DFT results

tetrataenite (NiFe) by HSE06 hybrid DFT => net magnetization 1.80 μB/atom [measured: NiFe (alloy, Fm-3m): saturation moment per atom 1.64 μB (magnetic induction)]
Ba$_2$RuHgO$_6$ (Fm-3m) by LAK => net magnetization 0.20 μB/atom
Gd$_2$Rh$_3$Al (R-3m), at 7.5 gigapascals by DFT (PBEsol) => net magnetization 2.34 μB/atom
monoclinic VPtSe3Te (#8) by HSE06+D3(BJ) => net magnetization 0.17 μB/atom
CoNi$_5$ (P-62m), +1% biaxial strain parallel to (0001) by DFT (PBEsol) => net magnetization 0.83 μB/atom
Ag2CrO2 (P-3m1), spins 120° spiral by HSE06 hybrid DFT => net magnetization 0.00 μB/atom
NaLi$_2$CrF$_6$ (R-3) by DFT (PBEsol) => net magnetization 0.30 μB/atom
CeRuBiO (P4/nmm) by r2SCAN meta-GGA (remark: doubtful: the cell isn't fully relaxed) => net magnetization 0.25 μB/atom
Co$_7$Si (Fm-3m) by BEEF-vdW => net magnetization 1.24 μB/atom
CaFeIrGe2 (I-4m2) by LAK => net magnetization 0.61 μB/atom
Sc$_3$CoCu$_2$ (P4/mmm) by vdW-DF-C09 => net magnetization 0.02 μB/atom
CaV$_3$O$_8$ (P2$_1$/m) by DFT (PBEsol) => net magnetization 0.08 μB/atom
CsIrF$_6$ (R-3m) by SCAN => net magnetization 0.25 μB/atom
FeCo$_8$ (I4/mmm), [110] axis strained by +2%, remaining dimensions unchanged by r2SCAN meta-GGA => net magnetization 1.92 μB/atom
CoCu (Pm-3m) by SCAN => net magnetization 0.88 μB/atom
beta-oxygen, +2% biaxial strain parallel to (0001) by r²SCAN+D3(BJ) => net magnetization 1.00 μB/atom